Calculated properties

formula; symmetry; system; method; remark; theoretical band-gap energy [eV]; measured
InKSe2; I-42d, no. 122; -; PBE0; -; 2.78; InKSe2 (C2/c): optical gap 2.71 eV (at an unstated temperature, from a Tauc plot of absorption, on a film)
pyrite-type ZnSe2; -; (110) surface, thickness t = 8.8 Å; HSE06@PBE; -; 1.78; -
OsCa2H6; Fm-3m, no. 225; -; HSE06 hybrid DFT; -; 4.06; -
chalcopyrite AgGaSe2; I-42d; (110) surface, 6.4 Å film; HSE06@PBE; -; 2.42; bulk AgGaSe2 (chalcopyrite, I-42d): band gap 1.82 eV
Sn2CuAu; P-3m1, no. 164; (10-10) surface, thickness t = 3.7 Å; r2SCAN+rVV10+SOC; -; 0.00; -
3R-WS2; R3m; sheet, 2 layers; HSE06@PBE; -; 1.90; WS2 (R3m): optical gap 2.02 eV (film, 1 layer, photoluminescence band centre)
In4GaP5; R3m; (11-20) surface, 6.1 Å film; HSE06+D3(BJ)-ATM; -; 1.27; bulk Ga0.2In0.8P (alloy, F-43m): band gap 1.54 eV (single crystal, 300 K, direct, absorption)
Zn2SSe; P3m1, no. 156; (11-20) surface, thickness t = 3.9 Å; DFT (PBEsol); -; 2.96; -
alpha-MoCl3; C2/m, no. 12; 2D sheet, thickness 1 layer; HSE06@PBE; doubtful: the step to a band edge, which was taken from another method's bands, may not hold here; 1.65; -
HfCdCl6; R3, no. 146; 2D sheet, thickness 1 layer; PBE+D3(BJ); -; 3.70; -
AlGaAs2; R3m, no. 160; (11-20) surface, thickness t = 4.0 Å; HSE06 hybrid DFT; -; 2.48; -
Ge4H; -; 2D sheet; HSE06 hybrid DFT; -; 0.77; -
GeSb2Te4; R3m, no. 160; -; HSE06 hybrid DFT; doubtful: the step to a band edge, which was taken from another method's bands, may not hold here; 0.35; -
MoTaC2; Imm2, no. 44; -; vdW-DF2; -; 0.00; -
GaIn2AsSb2; Imm2, no. 44; (010) surface, thickness t = 5.7 Å; r2SCAN meta-GGA; -; 0.00; -
MoWS4; C2/m, no. 12; 2D sheet, thickness 1 layer; HSE06@PBE; -; 2.37; MoWS4 (alloy, P63/mmc): optical gap 1.87 eV (1 layer, reflectance contrast at room temperature)
TiZr2HfO8; I-42m, no. 121; -; HSEsol; -; 5.04; -
SiGe; P21; -; HSE06 hybrid DFT; -; 0.87; Si0.5Ge0.5 (alloy, amorphous): optical gap 1.43 eV (film, hydrogenated a-Si,Ge:H, about 50 at.% Ge, magnetron sputtered, Tauc plot)
HfSnO3; R-3, no. 148; 2D sheet, 2-layer-thick film; r2SCAN+rVV10; -; 2.72; -
Al2CS; R3m; (11-20) surface, 5.1 Å film; HSEsol; doubtful: the step to a band edge, which was taken from another method's bands, may not hold here; 0.75; -
PbCa2O4; Pbam, no. 55; (010) surface, thickness t = 9.7 Å; DFT (PBE); -; 1.70; PbCa2O4 (Pbam): optical gap 2.94 eV (from a Tauc plot, at an unstated temperature, by diffuse reflectance, on a powder)
Ga2SbBi; R3m, no. 160; (11-20) surface, thickness t = 9.0 Å; DFT (PBE); -; 0.29; -
rock-salt AlN; -; -; DFT-LDA; -; 4.60; AlN (2H, P63mc): band gap 6.2 eV (300 K)
GeSi2N4; P21/m, no. 11; (010) surface, thickness t = 7.5 Å; GLLB-SC; -; 2.42; -